Simulation summary

| compound | space group | theory | cell volume per atom [Å³ per atom] | experimental value |
|---|---|---|---|---|
| Al5 As4 P1 | R3m, rhombohedral | PET-OMat-S (machine-learned potential) | 23.0 | - |
| Al1 Ga3 In1 N6 Sc1 | Cm, monoclinic | AM05 | 12.5 | - |
| Al1 As2 Ga1 In3 P3 | Cm, monoclinic | DFT-PBE | 25.2 | - |
| lithium metal (Li) | Im-3m, cubic | DFT-r2SCAN | 20.9 | volume = 21.61 Å³/atom (293 K, diffraction) |